* monoclinic CdZn4S4Te (Cm): DFT-PBEsol atomic volume 22.0 A^3/atom
* wurtzite ZnSe (P63mc): PET-OMat-S (machine-learned potential) atomic volume 23.6 A^3/atom [measured: volume 22.39 Å³/atom (diffraction)]
* cubic Lu2HgS4 (Fd-3m): PBE+D3(BJ) atomic volume 24.0 A^3/atom
* orthorhombic Sb2Se3 (Pnma): PET-OMat-S+D3(BJ) (machine-learned potential) atomic volume 26.4 A^3/atom [measured: volume 27.09 Å³/atom (diffraction)]
* tetragonal HgInGaTe4 (I-4): WC atomic volume 32.8 A^3/atom
* beta-Co: EAM (force field) atomic volume 11.3 A^3/atom [measured: volume 11.17 Å³/atom (diffraction)]
* NaCuO2 (C2/m): PET-MAD-S 1.6+D3(BJ) (machine-learned potential) atomic volume 11.1 A^3/atom [measured: volume 11.44 Å³/atom (diffraction)]
* tetragonal Ba2SrPbSn4O12 (I4/mmm): DFT-PBE atomic volume 14.2 A^3/atom
* tetragonal Cd5AgIn2 (I4/mmm): DFT-PBEsol atomic volume 21.2 A^3/atom
* rhombohedral YAlO3 (R-3c): DFT-PBEsol atomic volume 10.1 A^3/atom [measured: YAlO3 (P63/mmc): volume 12.34 Å³/atom (diffraction)]
* Li6Sb2SeS5 (P1): DFT-PBEsol atomic volume 20.0 A^3/atom
* orthorhombic Sn2SiGeO8 (Immm): DFT (r2SCAN) atomic volume 10.3 A^3/atom
* trigonal ordered Zr0.5Ti0.5Br (P3m1): PBE+D3(BJ) atomic volume 22.4 A^3/atom
* orthorhombic ordered Mg0.5Zn0.5O (Cmmm): MACE-MPA-0 (machine-learned potential) atomic volume 12.8 A^3/atom
* orthorhombic FeWCoNi (Cmme): DFT (LDA) atomic volume 11.2 A^3/atom
* orthorhombic WCuAl4 (Cmme): PET-MAD-S 1.6 (machine-learned potential) atomic volume 16.1 A^3/atom
* orthorhombic CoRh2CuAl8 (Cmmm): PET-OMat-S (machine-learned potential) atomic volume 16.3 A^3/atom
* thenardite (Na2SO4) (Fddd): MACE-MPA-0 (machine-learned potential) atomic volume 13.3 A^3/atom [measured: volume 12.67 Å³/atom (diffraction)]
* NbMoCo4 (F-43m): MACE-MPA-0 (machine-learned potential) atomic volume 12.4 A^3/atom
* trigonal CdMnTe2 (P312): DFT-PBE (remark: not the ground state) atomic volume 26.9 A^3/atom
* LiNCO (Cm): MACE-MPA-0 (machine-learned potential) atomic volume 11.9 A^3/atom
* tetragonal EuPd2Si2 (I4/mmm): DFT-PBEsol atomic volume 17.2 A^3/atom
* monoclinic ordered Hf0.5Zr0.5O2 (P2_1/c): SevenNet-0 (machine-learned potential) atomic volume 13.0 A^3/atom
* Co3Pd (Pm-3m): MEAM (force field) atomic volume 12.3 A^3/atom
* permingeatite (Cu3SbSe4): DFT (r2SCAN) atomic volume 22.6 A^3/atom [measured: volume 22.59 Å³/atom (diffraction)]
* monoclinic ordered CdS0.6Se0.4 (Cm): PET-OMat-S (machine-learned potential) atomic volume 27.6 A^3/atom
* monoclinic In3AlGa2Se6 (Cm): MACE-MPA-0+D3(BJ) (machine-learned potential) (remark: doubtful: it relaxed to a cell whose proportions differ from the given one's by over 8%) atomic volume 25.5 A^3/atom
* monoclinic PtPdSe4 (P2_1/c): PET-OMAD-S (machine-learned potential) atomic volume 22.0 A^3/atom
* MgMnGe (P4/nmm): DFT-PBE atomic volume 16.4 A^3/atom [measured: volume 17.14 Å³/atom (diffraction)]
* tetragonal TiSiO4 (I4_1md): DFT-PBE atomic volume 9.3 A^3/atom
* monoclinic Li4H3O3Br (P2_1/m): SevenNet-0 (machine-learned potential) atomic volume 12.5 A^3/atom [measured: volume 12.19 Å³/atom (diffraction)]
* tetragonal Na2SrGeS4 (I-42m): DFT-PBEsol atomic volume 23.6 A^3/atom [measured: Na2SrGeS4 (R3c): volume 23.15 Å³/atom (296 K, diffraction)]